crystal  symmetry  case  method  theoretical E_g [eV]  observed
ordered Ge₀.₅Si₀.₅C  P6̄m2, hexagonal  -  revPBE0  2.94  -
PbGeCl2I2  P-1  -  DD-PBE0  3.48  -
ordered GeS₁.₂₅Se₀.₇₅  Pm, monoclinic  -  HSE06+D3(BJ)  0.58  -
LaYCuZn  F4̄3m, cubic  at the lattice parameters of LaYAgZn  HSE  0.00  -
YTa₂Si₂C  P4/mmm, tetragonal  -  SCAN+rVV10  0.00  -
ZrPtS₃Te  P3m1, trigonal  -  HISS  0.00  -
ordered Mg₀.₅Zn₀.₅O  P4/mmm, tetragonal  -  mTASK  3.15  Mg0.5Zn0.5O (alloy): band gap = 4.5 eV (film)
Ca₂SrTi₂O₇  I4/mmm, tetragonal  -  AM05  1.79  -
LaLuV₂O₈  I4̄m2, tetragonal  at the lattice parameters of LuInV₂O₈  r²SCAN  3.27  -
TiZr₂N₃  P6₃/mmc, hexagonal  -  HSE12+SOC  0.00  -
ordered In₀.₂₅Ga₀.₂₅Al₀.₅N  R3̄m, rhombohedral  under biaxial strain of -1% in the (0001) plane  LDA (VWN)  2.01  -
ordered Ba₀.₅Sr₀.₅ClBr  P4mm, tetragonal  -  TPSS  4.64  -
Ca₂Cu₃Sn  R3̄m, rhombohedral  -  HISS+SOC  0.00  -
SrCa₅O₆  C2/m, monoclinic  under biaxial strain of -1% in the (001) plane  HSE  5.17  -
BaSrTe2  P4/mmm  +2% uniaxial strain along [001], other dimensions held  GLLB-SC  3.40  -
SrS₂  I4/mcm, tetragonal  -  HSE12  2.72  SrS2 (C2/c): band gap = 2.47 eV (nanostructure, diffuse reflectance)
MoPd4  R-3m  +1.5% biaxial strain in the (0001) plane  rSCAN  0.00  -
S  C2/m, monoclinic  -  DD-PBE0  1.65  S (Fddd): band gap = 2.65 eV (direct)
Al₂NP  R3m, rhombohedral  -  r²SCAN0  1.27  -
HfMoNi₆  P6̄m2, hexagonal  -  MS1  0.00  -
Sc₃Ru₂Ga  P4/mmm, tetragonal  -  optPBE-vdW  0.00  -
AgF₂  P2₁/c, monoclinic  under biaxial strain of +0.5% in the (001) plane  r²SCAN  0.00  unstrained AgF2 (alpha-AgF2, Pbca): band gap = 2.2 eV (ceramic, spectroscopic ellipsometry)
ordered CuBS₀.₅Te₁.₅  C2, monoclinic  -  r²SCAN  1.11  -
Zr₂W₃N₅  P6̄m2, hexagonal  -  HSE  0.00  -